Simulation summary

1. Ta8Nb2Ni in C2/m: DFT-PBEsol volume 17 Å³/atom
2. C6H18Si2Se in C2/c: PET-MAD-S 1.6+D3(BJ) (machine-learned potential) volume 10 Å³/atom
3. Cs2LiRuC6N6 in Fm-3m: MS1 volume 20 Å³/atom
4. COSe in R3m, at 1 GPa: r2SCAN+D3(BJ) volume 21 Å³/atom
5. alpha-gallium oxide in R-3c, +1.2% biaxial strain in the (10-10) plane: DFT-r2SCAN volume 10 Å³/atom; vs experimental value: unstrained Ga2O3 (C2/m): volume = 10.44 Å³/atom (273 K, diffraction)
6. AgCuAl in Imma: DFT-r2SCAN volume 15 Å³/atom
7. CoPd in R-3m, at 9 GPa: DFT-PBEsol volume 12 Å³/atom
8. Ta3BC3 in Imm2: PET-OMat-S (machine-learned potential) volume 11 Å³/atom
9. In5Ga3As5Sb3 in R3m, -2.4% biaxial strain in the (0001) plane: DFT-PBEsol volume 28 Å³/atom
10. CoNi5 in C2/m, -2% biaxial strain in the (001) plane: DFT-PBEsol volume 10 Å³/atom
11. scandium antimonide (ScSb) in P63/mmc, started as NiAs type: MS1 volume 26 Å³/atom; vs experimental value: ScSb (Fm-3m): volume = 25.05 Å³/atom (diffraction)
12. Mo2CoPtAl8 in R3, -4.5% biaxial strain in the (10-10) plane: DFT-r2SCAN volume 14 Å³/atom
13. MnFe4Pt3 in Pm, +2% biaxial strain in the (001) plane: DFT-r2SCAN (remark: doubtful: the cells may differ in a second way, such as a distortion that only some of them made, so their differences needn't come from the stated change) volume 14 Å³/atom
14. silicon phosphide (SiP) in C2/m: r2SCAN+D3(BJ) volume 20 Å³/atom; vs experimental value: SiP (Cmc21): volume = 20.64 Å³/atom (293 K, diffraction)
15. carbon dioxide (CO2) in P42/mnm, started as P42/mnm: rVV10 volume 14 Å³/atom; vs experimental value: CO2 (Pa-3): volume = 14.82 Å³/atom (150 K, diffraction)
16. U2Cu4Sb5 in I4/mmm: PET-OMat-S (machine-learned potential) volume 21 Å³/atom
17. Ti6IrBi in Pm-3, at 3 GPa: DFT-HSE06 volume 16 Å³/atom
18. ordered Ta0.5Nb0.5W3 in P4/mmm: DFT-HSE06 volume 16 Å³/atom
19. SnZrSe4 in C2/m: r2SCAN+rVV10 volume 27 Å³/atom
20. WIrCo2 in Cmcm, -1.6% biaxial strain in the (010) plane: PET-OMat-S (machine-learned potential) volume 12 Å³/atom
21. ordered AlP0.4As0.6 in I-4m2, at 4 GPa: DFT-PBEsol volume 21 Å³/atom
22. Mn2Fe5Ni in P4mm: MACE-MPA-0 (machine-learned potential) volume 12 Å³/atom
23. Sr2PtCu in P63/mmc: DFT-r2SCAN volume 32 Å³/atom
24. Fe2Ni7 in P-62m, -1.2% biaxial strain in the (10-10) plane: DFT-PBEsol volume 10 Å³/atom
25. Ti5CrMn6 in Immm, -3% uniaxial strain along [010]: DFT-r2SCAN volume 12 Å³/atom
26. WMoS4 in Cm: GFN1-xTB (tight binding) (remark: doubtful: it relaxed to a cell whose proportions differ from the given one's by over 8%) volume 17 Å³/atom
27. MnFe15 in Pm-3m: DFT-r2SCAN (remark: doubtful) volume 12 Å³/atom
28. rock-salt mercury selenide in Fm-3m: optB88-vdW volume 24 Å³/atom; vs experimental value: HgSe (F-43m): volume = 28.15 Å³/atom (diffraction)
29. TiNiCo2 in P4/mmm, at 7.5 GPa: SCAN (remark: doubtful) volume 11 Å³/atom
30. NbRu2In in Fm-3m: DFT-r2SCAN volume 16 Å³/atom
31. Rh2Cu4Al9 in P-3m1: DFT-PBEsol volume 15 Å³/atom
32. MgNiGaO4 in Imma, +0.5% biaxial strain in the (100) plane: DFT-r2SCAN volume 10 Å³/atom